| Formula | Symmetry | Method | Result | expt. |
|---|---|---|---|---|
| monoclinic ordered Cs₀.₅K₁.₅MgSn | Pm, #6 | r2SCAN | minimum Mg–Sn interatomic distance 2.78 Å; minimum K–Sn interatomic distance 3.76 Å; K–K nearest-neighbor distance 3.85 Å; minimum Cs–K interatomic distance 3.86 Å | - |
| orthorhombic LaNiCuZn₂ intermetallic | Imm2, #44 | r2SCAN | width of the hyperbolic frequency range 0.00 eV; average interband dielectric loss factor ε″ over the 800–2500 nm band 54 | - |
| orthorhombic NbFeRhPt intermetallic | Pmmm, #47 | r2SCAN | mean atomic volume 15 Å³ per atom | - |
| orthorhombic Se | C222₁, #20 | r2SCAN+rVV10 | calculated energy band gap 1.5 eV | Se (hexagonal selenium, P3121): band gap = 1.8 eV (quoted experimental value) |
| triclinic cobalt protactinium oxide (Co₃PaO₆) | P-1, #2 | r2SCAN+U | net spin magnetisation including spin-orbit coupling 3.99 μB per formula unit | - |
| orthorhombic RhCuGa₂ intermetallic | Cmme, #67 | r2SCAN | absorptive part of the interband relative permittivity at 3 eV 20; absorptive part of the interband relative permittivity at 5 eV 11 | - |
| hexagonal lanthanum rhodium boride (La₂Rh₉B₆) | P6/mmm, #191 | r2SCAN | free-carrier plasma energy without interband screening 3.20 eV; unscreened plasma energy (minimum over polarisation directions) 3.06 eV; lowest bulk plasmon energy 15.33 eV; fraction of incident sunlight absorbed by an opaque specimen 51 %; fraction of daylight transmitted by a 10-nm-thick film 31 %; width of the hyperbolic frequency range 0.00 eV | - |
| CmTc2O8 | Fm-3m | r2SCAN | ΔE_f with SOC -1.973 eV per atom; electronic density of states N(E_F) with SO coupling 0.41 per eV per atom | - |
| tetragonal HfRuGa₅ intermetallic | P4/mmm, #123 | r2SCAN | average Bader charge of Hf 1.41 e; average Bader charge of Ru -0.96 e; average Bader charge of Ga -0.09 e | - |
| orthorhombic Cu₂FS | Imma, #74 | HSE06 | calculated energy band gap 0.0 eV | - |
| orthorhombic Pd₃Cu₂Ga intermetallic | Cmmm, #65 | r2SCAN | average Bader charge of Pd -0.37 e; average Bader charge of Cu 0.22 e; average Bader charge of Ga 0.67 e | - |
| orthorhombic lanthanum bismuth oxide (La₃BiO₇) | Cmcm, #63 | r2SCAN | K/G 1.94; longitudinal wave speed c_L 5.35 km/s; transverse acoustic velocity 2.96 km/s; mean acoustic wave velocity 3.30 km/s; Debye temp. 392 K; minimum lattice thermal conductivity 1.0 W m⁻¹ K⁻¹ | - |
| Mg2NF | R-3m | HSE06 | calculated energy band gap 2.0 eV | - |
| tetragonal Se₄Sn₄Te | I4/m, #87 | r2SCAN+rVV10 | bulk modulus B_0 45 GPa | - |
| tetragonal potassium chromium fluoride (KCrF₃) | P4/mmm, #123 | r2SCAN+U | m* of holes parallel to the (001) plane 36 m₀; c-axis hole effective mass 3.4 m₀ | - |
| orthorhombic Sr₃Ga₅ intermetallic | Cmcm, #63 | r2SCAN | mean Bader basin volume V_Bader of Sr 20.7 Å3; mean Bader basin volume V_Bader of Ga 27.9 Å3 | - |
| monoclinic Ca₄Mg intermetallic | C2/m, #12 | r2SCAN | C46 0.5 GPa | - |
| Rb2NaZn2F7 | I4/mmm | r2SCAN | mean atomic volume 15 Å³ per atom | - |
| monoclinic Ba₃RhSn₃ intermetallic | C2/m, #12 | r2SCAN | mean atomic volume 34 Å³ per atom | - |
| CeCr2Si2C | P4/mmm | r2SCAN | Fermi-level density of states 0.75 per eV per atom | - |
| tetragonal GeMgO₄Zn | P4₁22, #91 | r2SCAN | magnesium electric field gradient (V_zz) 1.02 ×10²¹ V/m²; EFG asymmetry parameter η at the Mg site 0.05; magnitude of the Mg quadrupole coupling constant 4.92 MHz; highest NQR transition frequency for Mg 1.48 MHz; zinc electric field gradient (V_zz) 3.09 ×10²¹ V/m²; EFG asymmetry parameter η at the Zn site 0.04 | - |
| Na2BaCuV2O8 | C2/c | r2SCAN | slope of ln(magnetic moment) vs. ln(volume) 0.14; B 72.2 GPa | - |
| tetragonal Ag₃Au₁₂Zn intermetallic | P4/mmm, #123 | r2SCAN | wavelength of the dip in reflectivity 460 nm; minimum reflectance of the dip 40 % | - |
| tetragonal BaPt₂Sn₂ intermetallic | P4/nmm, #129 | r2SCAN | width of the hyperbolic frequency range 0.00 eV; average interband dielectric loss factor ε″ over the 800–2500 nm band 36 | - |
| rhombohedral FeO₆SbZn₂ | R3, #146 | r2SCAN+U shifted to the HSE06 gap | ordinary refractive index at 589 nm 2.14; n (E ∥ c, λ = 589 nm) 2.11 | - |
| MgZnNI | Pnma | r2SCAN | m*_DOS (electrons) 0.25 m₀; effective density of states for electrons at T = 300 K 3.2e+18 per cm³; energy separation between the two lowest conduction bands 0.83 eV; effective hole mass 1.9 m₀; valence band DOS mass 7.0 m₀; hole effective density of states (Nv) at 300 K 4.6e+20 per cm³ | - |
| triclinic VO(SeO₃)·H₂O | P-1, #2 | r2SCAN+U+rVV10 | average Bader charge of V 2.15 e; average Bader charge of H 0.64 e; average Bader charge of Se 2.13 e; average Bader charge of O -1.11 e | - |
| orthorhombic Mg₂CuGa intermetallic | Cmcm, #63 | r2SCAN | average Bader charge of Mg 1.52 e; average Bader charge of Cu -1.01 e; average Bader charge of Ga -2.04 e | - |
| cubic RhInSn intermetallic | F-43m, #216 | r2SCAN | free-carrier plasma energy without interband screening 7.22 eV; lowest bulk plasmon energy 13.54 eV; Q_LSP (−ε′/ε″) at 633 nm 0.02; fraction of incident sunlight absorbed by an opaque specimen 34 %; fraction of daylight transmitted by a 10-nm-thick film 38 %; average interband dielectric loss factor ε″ over the 800–2500 nm band 11 | - |
| monoclinic scandium tantalum sulfide (ScTaS₄) | C2/m, #12 | r2SCAN+rVV10 | C46 -18.5 GPa | - |
| rhombohedral rubidium scandium gallium bromide (Rb₂ScGaBr₆) | R-3, #148 | r2SCAN+rVV10 | bromine electric field gradient (V_zz) 14.3 ×10²¹ V/m²; EFG asymmetry parameter η at the Br site 0.08; magnitude of the Br quadrupole coupling constant 106 MHz; highest NQR transition frequency for Br 53.3 MHz | - |
| Ho2CuGe4O12 | P-1 | r2SCAN | m*_DOS (electrons) 7.2 m₀; effective density of states for electrons at T = 300 K 4.9e+20 per cm³; gap to the next-higher conduction band in the same spin channel 1.45 eV; energy offset to the CBM of the other spin channel 1.41 eV; effective hole mass 3.6 m₀; valence band DOS mass 4.0 m₀ | - |